When BiGa2O5 (P21/c) is calculated with r²SCAN+rVV10, the mean atomic volume is 11.0 A^3/atom.

When AlGeSe (P-3m1) is calculated with r²SCAN+rVV10, the mean atomic volume is 24.2 A^3/atom.

We ran r²SCAN+rVV10 on Bi (I4/mcm) and found that its mean atomic volume is 32.0 A^3/atom. In the lab, Bi (R-3m) shows a volume of 35.39 Å³/atom (diffraction).

When Tl4Bi3Sb (P-43m) is calculated with r²SCAN+rVV10, the mean atomic volume is 39.3 A^3/atom.

We ran r²SCAN+rVV10 on Y4TiSb5 (P-3m1) and found that its mean atomic volume is 28.2 A^3/atom.

We ran DFT (r2SCAN) on Mn2IrPd3Zn3 (P-1) and found that its mean atomic volume is 14.0 A^3/atom.

When BaCaPd2O5 (P21212) is calculated with DFT (r2SCAN), the mean atomic volume is 15.2 A^3/atom.

We ran r²SCAN+U on CaCu3HfTc3O12 (R-3) and found that its mean atomic volume is 10.8 A^3/atom.

We ran DFT (r2SCAN) on Mo3CrFe6Ge2 (P3m1) and found that its mean atomic volume is 13.0 A^3/atom.

We ran DFT (r2SCAN) on Ba7Ru3Nb4O21 (R3) and found that its mean atomic volume is 13.4 A^3/atom.

We ran r²SCAN+rVV10 on TaCO4 (Cmmm) and found that its mean atomic volume is 15.5 A^3/atom.

When TiCr2In (Fm-3m) is calculated with DFT (r2SCAN), the mean atomic volume is 16.7 A^3/atom.